Computed values

LDA gives cubic ZrMnCoSn in #216 a V/N of 14.4 Å^3/atom.
GGA-PBEsol gives Na2CrO4 in R-3 (-0.5% biaxial strain in the (0001) plane) a V/N of 15.1 Å^3/atom. Measurements on unstrained Na2CrO4 (Cmcm) find a volume of 13.84 Å³/atom (diffraction).
SevenNet-0 (machine-learned potential) predicts that orthorhombic VFe2C in #33 (-0.75% uniaxial strain along [100]) has a V/N of 10.0 Å^3/atom.
PET-OMAD-S (machine-learned potential) gives tetragonal Be2SnPbBi4 in #82 a V/N of 30.7 Å^3/atom.